First-principles data

* MnP [P6_3/mmc, no. 194]: GGA-PBEsol (remark: not the ground state) density of states within about 0.2 eV of the Fermi level 0.776 states/eV per atom, mean Fermi velocity 3.148 10⁵ m/s, spin polarisation near the Fermi level 10.99 %, largest spin moment on one atom 1.193 μB [observed: MnP (Pnma): ordered moment = 1.29 μB (for Mn, roughly, in the ferromagnetic phase)]
* Hf2Ta3N5 [R-3m, no. 166], on the lattice of Hf2W3N5: optB88-vdW density of states within about 0.2 eV of the Fermi level 0.363 states/eV per atom
* Fe3Pt2Ni3 [P4mm, no. 99]: EAM (force field) elastic constant C44 97.88 GPa
* TeMoO6, atomically thin sheet: GGA-PBEsol (remark: doubtful) ionization potential 8.01 eV
* GeSi2O6 [C222, no. 21], -1% uniaxial strain along [100]: GLLB-SC electron effective mass 0.59 m_e
* alpha-GeTe, -2.4% biaxial strain in the (10-10) plane: PET-OMAD-S (machine-learned potential) (remark: without LO-TO splitting) highest zone-center phonon 113 cm-1 [observed: unstrained GeTe (rhombohedral, R3m): highest zone-centre phonon = 122 cm⁻¹ (A1 mode, Raman)]
* ordered MoSe0.5Te1.5 [P-6m2, no. 187], -2% biaxial strain in the (0001) plane: rev-vdW-DF2 mean in-plane stress, positive in tension -3.544 GPa
* FeSe [P4/nmm, no. 129], +1.5% uniaxial strain along [110]: rev-vdW-DF2 (remark: doubtful) calculated band gap 0.00 eV
* Li2HfWO6 [R3, no. 146], +2.4% uniaxial strain along [0001]: SevenNet-0 (machine-learned potential) energy relative to the unstrained cell 3.229 meV/atom, uniaxial stress, positive in tension 3.939 GPa
* face-centered cubic Au, +0.8% biaxial strain in the (001) plane: DFT-LDA volume 16.9 Å³/atom [observed: unstrained Au (Fm-3m): volume = 16.88 Å³/atom (293 K, diffraction)]
* Ba2Mn5Ge3O18 [P-6, no. 174]: PBE+U formation energy -2.06 eV/atom
* BaSrNiF6 [Aea2, no. 41]: PBE+U lattice constant a 5.958 Å, lattice constant b 5.963 Å, lattice constant c 17.02 Å
* Sr2InVO6 [Fm-3m, no. 225]: GGA-PBEsol lattice constant a 7.949 Å, density 5.778 g/cm³, mean distance to the nearest neighbour 2.079 Å
* eta-Zr4Ru2N, at 4 GPa: LAK volume 17.2 Å³/atom
* WPtS4 [C2/m, no. 12], at 3 GPa: r2SCAN+D3(BJ) volume 18.4 Å³/atom
* LiAg2Ge [Fm-3m, no. 225]: r²SCAN density of states within about 0.2 eV of the Fermi level 0.235 states/eV per atom, mean Fermi velocity 10.96 10⁵ m/s